Simulation summary

## TiCuAg2 (Pmmn), (201) surface
DFT-r2SCAN results
surface energy γ: 1.30 J m⁻²

## Lu2YN3 (Immm)
DFT-r2SCAN results
bulk modulus: 180 GPa

## NaAcMg4Zn12N12 (P1)
r2SCANh results
computed band gap: 0.94 eV

## GeSi5N8 (Cc)
DFT-r2SCAN results
computed band gap: 4.69 eV

## Rh (P63/mmc)
DFT-r2SCAN results
bulk modulus: 283 GPa
measured: Rh (fcc, Fm-3m): bulk modulus 271 GPa

## K4OS (Pnna)
DFT-HSE06 results
computed lowest direct bandgap: 2.36 eV
mass per unit volume: 1.90 g/cm3
energy relative to competing phases: 32 meV atom⁻¹

## Sc5AgPb3 (P63/mcm), (11-22) slab
DFT-r2SCAN results
surface energy γ: 1.02 J m⁻²

## Y4Pt9Al24 (Amm2), (100) slab
the study of adsorption in HSE06+D4 (starting from r2SCAN's structures) results
remark: on one of two sides that nearly tie
E_ads of CO (HSE06+D4): -0.83 eV

## (CO2)(TeF6) (P2/m)
r2SCAN+rVV10 results
E_f: -1.99 eV atom⁻¹

## NiIrSn2 (Pnnm), (111) slab, spin polarization neglected
r2SCAN+rVV10 results
surface energy γ: 1.61 J m⁻²

## ThGeS4 (P21/c)
r2SCAN+rVV10 results
mass per unit volume: 4.85 g/cm3
cohesive energy: 5.07 eV atom⁻¹

## tetragonal WO3 (P4/ncc)
DFT-HSE06 results
computed lowest direct bandgap: 2.38 eV
measured: WO3 (P21/c): smallest direct gap 3.5 eV (direct optical gap, photoelectrochemical)

## Dy2Ge3O9 (P-1)
DFT-r2SCAN results
remark: 4f moments left out
net magnetization: 0.00 μ_B/atom

## CaPaSb2 (I41/amd), (101) slab
DFT-r2SCAN results
surface energy γ: 0.73 J m⁻²

## GdBi11Ge12Te36 (C2)
DFT-HSE06 results
computed band gap: 0.66 eV

## Ba4As2Te (I-42d), (301) surface
r2SCAN+rVV10 results
surface energy γ: 0.70 J m⁻²

## Ba13CaAcBi7In6O42 (R3)
r2SCANh results
mean atomic volume: 15.3 Å^3/atom

## TaMnCo2Sb2 (I-42d)
DFT-r2SCAN results
bulk modulus: 147 GPa

## Co3GaB (Pm-3m)
DFT-r2SCAN results
E_f: 0.00 eV atom⁻¹

## RbYS2 (R-3m)
r2SCAN+rVV10 results
mass per unit volume: 3.67 g/cm3
energy relative to competing phases: -205 meV atom⁻¹
cohesive energy: 5.01 eV atom⁻¹

## K2VO(P2O7) (P212121)
r2SCAN+U results
shear modulus G: 19 GPa
tensile modulus: 48 GPa

## CaTiF5 (C2/c)
r2SCAN+U+rVV10 results
E_f: -3.92 eV atom⁻¹

## Sr2Mg2CuAs3 (P63/mmc)
r2SCAN+rVV10 results
mean atomic volume: 23.6 Å^3/atom

## Li2Ni6O7 (Fm-3m)
DFT-r2SCAN results
net magnetization: 0.00 μ_B/atom

## Cs2SrTi2O6 (I4/mmm)
DFT-r2SCAN results
bulk modulus: 53 GPa

## Zn2Ni3O8 (R-3m)
r2SCAN+U results
bulk modulus: 156 GPa

## Ag2S (Cmcm)
HSEsol results
computed lowest direct bandgap: 2.00 eV
computed Eg^SOC: 1.98 eV
mass per unit volume: 6.73 g/cm3
measured: Ag2S (P21/c): band gap 0.92 eV (powder, diffuse reflectance spectroscopy); Ag2S (low-temperature monoclinic, P21/c): band gap 1.0 eV (298 K); Ag2S (α, monoclinic, P21/c): density 7.234 g/cm³ (pycnometric)

## Ga2Al4O9 (C2/m)
DFT-HSE06 results
computed lowest direct bandgap: 5.65 eV
computed Eg^SOC: 5.55 eV
mass per unit volume: 4.48 g/cm3
energy relative to competing phases: 9 meV atom⁻¹

## TiZnAl17As19 (P1)
r2SCAN+rVV10 results
energy relative to competing phases: 42 meV atom⁻¹

## Cd(NH3)2F2 (C2/m)
r2SCAN+D4 results
E_f: -0.98 eV atom⁻¹

## YZr2VO8 (I-42m)
DFT-r2SCAN results
mean atomic volume: 11.7 Å^3/atom

## LiLu2CuSe4 (Pm)
DFT-HSE06 results
computed band gap: 2.32 eV